{"formula": "trigonal PtTe2", "sg": "P-3m1, No. 164", "xc": "PBEsol", "cell parameter a [angstrom]": 4.043, "lattice parameter c [angstrom]": 5.146, "expt.": "a = 4.025, c = 5.224 Å (trigonal 1T (CdI2 type), single crystal, X-ray diffraction)"}
{"formula": "TlGaSe2", "sg": "I4/mcm", "case": "(100) surface, 11.7 Å film", "xc": "PBE", "remark": "doubtful: it includes the strain energy of another functional's geometry", "surface energy γ [J m-2]": 0.09}
{"formula": "TiPtSi", "sg": "Pnma", "case": "(010) surface, 5.7 Å film", "xc": "PBEsol", "work function φ [eV]": 4.67}
{"formula": "wurtzite CdSe", "xc": "PET-OMAD-S (machine-learned potential)", "G_H [GPa]": 14.21, "Young's modulus E in the Hill approximation [GPa]": 39.02, "stiffness matrix element C11 [GPa]": 70.72, "stiffness matrix element C12 [GPa]": 44.69, "stiffness matrix element C13 [GPa]": 37.22, "stiffness matrix element C33 [GPa]": 82.01, "expt.": "shear modulus 15.29 GPa (polycrystal, 295 K, from pulse-echo speeds of sound), Young's modulus 42 GPa, C11 74.1 GPa (hexagonal, single crystal, constant electric field), C12 45.2 GPa, C13 39.3 GPa (at room temperature, on a single crystal), C33 84.5 GPa (at room temperature, on a single crystal)"}
{"formula": "monoclinic ordered Al0.25Ga0.75N", "sg": "Cm, No. 8", "xc": "PBEsol", "m_e* [m₀]": 0.21}
{"formula": "tetragonal ordered Mg0.5Zn0.5O", "sg": "I4_1/amd, No. 141", "case": "neutral Mg vacancy, vs. pure elements, 32 atoms/cell", "xc": "optB88-vdW", "remark": "doubtful: it includes the strain energy of another functional's geometry", "formation enthalpy [eV]": 7.82}
{"formula": "hexagonal Ge3C", "sg": "P-6m2, No. 187", "case": "neutral Ge vacancy (site 3 of 3), 32-atom supercell", "xc": "PBEsol", "DOS near E_F (about ±0.4 eV) [states/eV per atom]": 0.247}
{"formula": "(11-20)-oriented rhombohedral PdNi surface", "sg": "R-3m, No. 166", "case": "8.1-Å-thick slab", "xc": "PBEsol", "DOS near E_F (about ±0.2 eV) [states/eV per atom]": 1.757, "near-E_F spin polarization [%]": -80.99, "maximum site-projected spin moment [μ_B]": 0.940}